Simulation summary

formula & symmetry & system & method & remark & result & experimental value \\
\hline
In3Al5P8 & Cm & Ga substituting for Al (site 4 of 5), 1 in 10 & DFT (PBEsol) & - & energy of substitution 0.38 eV & - \\
SnZnSb$_2$(11-20) & R3m & 8.9 Å film & DFT (PBEsol) & - & calculated band gap 0.00 eV & bulk SnZnSb2 (I-42d): band gap = 0.4 eV \\
Ru4GeSi3 & R3 & Mn substituting for Ru (next to 1 Ge, 6 Ru and 6 Si), 12.5% Mn & r2SCAN meta-GGA & doubtful: the moment doesn't fit the electron count, so bands are partly filled on this k-mesh & total spin magnetic moment of the cell 4.43 μ_B; maximum local spin moment 3.546 μ_B & - \\
AlCoRu & I4mm & - & DFT (PBEsol) & - & average electron speed at the Fermi level 2.757 10⁵ m/s; spin polarization near E$_F$ 8.75 %; Voigt–Reuss–Hill shear modulus 105.2 GPa; Young's modulus E in the Hill approximation 271.2 GPa; C$_{11}$ 314.9 GPa; C$_{12}$ 147.2 GPa & - \\
Fe$_2$Mn(001) & Fmmm & 18.1 Å film & r2SCAN meta-GGA & doubtful & work function Φ 4.93 eV & - \\
AlGaInN$_3$(100) & P2$_1$ & 4.9 Å film & DFT (PBEsol) & - & γ$_{surf}$ 1.79 J/m² & - \\
WC-type MoP(11-20) & - & 9.7 Å film & r2SCAN meta-GGA & - & mean density of states in a window of roughly ±0.2 eV centred on E$_F$ 0.822 states/eV per atom & - \\
ZnSn$_2$O$_3$ & P2$_1$/m & free-standing 2D crystal, 1 layer & SevenNet-l3i5 (machine-learned potential) & doubtful: it includes the strain energy of another functional's geometry & E$_{form}$ -1.21 eV per atom & - \\
VMoSeTe$_3$ & P3m1 & neutral Va$_{V}$, 24-atom cell, from the pure elements & DFT-LDA & doubtful: it includes the strain energy of another functional's geometry & defect formation enthalpy ΔH$_f$ 1.95 eV & - \\
t-barium tin tetrafluoride & - & - & RPBE+D3 & - & calculated band gap 3.61 eV & - \\
ZrTiSi2 & Pmc21 & neutral Si vacancy (next to 2 Si, 3 Ti and 4 Zr), 32-atom cell & DFT (PBE) & - & mean density of states in a window of roughly ±0.4 eV centred on E$_F$ 0.527 states/eV per atom & - \\
SnSe$_2$ & - & free-standing 2D crystal & HSE06@PBE & - & calculated band gap 1.39 eV & - \\
ZnCdNBr(11-20) & R3m & 5.2 Å film & DFT (PBE) & - & electron affinity (EA) 4.35 eV & - \\
CoHfSi & F-43m & Ta$_{Hf}$, 1 in 8 & PET-OMat-S (machine-learned potential) & - & energy of substitution -0.16 eV & - \\
Zn$_2$Cd$_3$S$_3$Se$_2$(11-20) & R3m & 4.1 Å film & SCAN & - & electron affinity (EA) 3.58 eV & - \\
AlNiCoTi & P4mm & - & PET-OMat-S (machine-learned potential) & - & compression modulus 155 GPa & - \\
AlB$_2$(11-20) & P6/mmm & 10.5 Å film & r2SCAN meta-GGA & - & work function Φ 4.77 eV & - \\
ScGaN$_2$(11-20) & R3m & 5.0 Å film & DFT (PBEsol) & - & electron affinity (EA) 3.12 eV & - \\
ZnHgSeS & P3m1 & - & PET-OMAD-S (machine-learned potential) & - & V/N 23.7 Å^3/atom & - \\
MoWV$_2$S$_8$ & Pmm2 & - & vdW-DF-cx & doubtful: the average over energy may be far from the value at the Fermi level itself, and can even change the other way & mean density of states in a window of roughly ±0.4 eV centred on E$_F$ 0.457 states/eV per atom & - \\
SnGe$_3$O$_8$ & Cmmm & neutral Sn$_{Ge}$ (site 1 of 2), 24-atom cell & DFT (PBEsol) & - & mean outward displacement of first-shell atoms from the defect site 0.099 angstrom; largest displacement of a host atom 0.123 angstrom & - \\
SnSSe(110) & I4$_1$md & 10.6 Å film & DFT-LDA & - & calculated E$_g$ (direct) 0.459 eV & - \\
Al$_2$MnTe$_4$ & Fmm2 & Ga$_{Mn}$, 1 in 4 & DFT (PBEsol) & - & energy of substitution -0.13 eV & - \\
GeSi3 & P3m1 & (11-20) surface, 7.7 Å film, hydrogen-capped & HSE06 hybrid DFT & - & ionization potential (IP) 5.25 eV & - \\